DFT results

ScTa₃O₉ [Pnma] | hybrid DFT (HSE06) | theoretical smallest direct gap: 4.222 eV
SiSb [R3m] | r²SCAN+D3(BJ)+SOC | theoretical smallest direct gap: 1.222 eV
Pb₅HgSeTe₅ [P3m1] | LAK | theoretical smallest direct gap: 1.111 eV
antiperovskite Ca3SnO [Pm-3m], +1.5% uniaxial strain along [111] | hybrid DFT (HSE06) | theoretical smallest direct gap: 0.463 eV | energy relative to the unstrained cell: 1.832 meV/atom | uniaxial stress, positive in tension: 1.865 GPa
WSSe [Pm], +2.25% [001] uniaxial strain, lateral dimensions fixed | r²SCAN+rVV10 | theoretical smallest direct gap: 1.379 eV [observed: WSSe (alloy, P63/mmc): optical gap = 1.77 eV (1 layer, micro-photoluminescence peak)]
CS₂ [P4₂/mnm], ε_biax = +1.5% in the (001) plane | DD-RSH-CAM | theoretical smallest direct gap: 6.011 eV
CsSrCO₃F [P6̄m2], ε_biax = -2% in the (112̄0) plane | hybrid DFT (HSE06) | theoretical smallest direct gap: 6.088 eV | energy relative to the unstrained cell: 4.495 meV/atom | mean in-plane stress, positive in tension: -1.867 GPa
Bi2Se3 [C2/m] | DFT (LDA) | theoretical smallest direct gap: 0.394 eV [observed: Bi2Se3 (tetradymite, R-3m): band gap = 0.27 eV (298 K)]
Zn₂LaBiO₆ [R3̄] | GW (G0W0@r²SCAN) | theoretical smallest direct gap: 3.743 eV
BAl6P2As5 [Imm2] | hybrid DFT (HSE06) | theoretical smallest direct gap: 1.451 eV
GeSb4S7 [P-3m1], +1.5% biaxial strain in the (0001) plane | hybrid DFT (HSE06) | theoretical smallest direct gap: 0.775 eV
C₈H₇ClO₂Ru [P1̄], under an applied pressure of 4 GPa | r²SCAN+rVV10 | theoretical smallest direct gap: 2.774 eV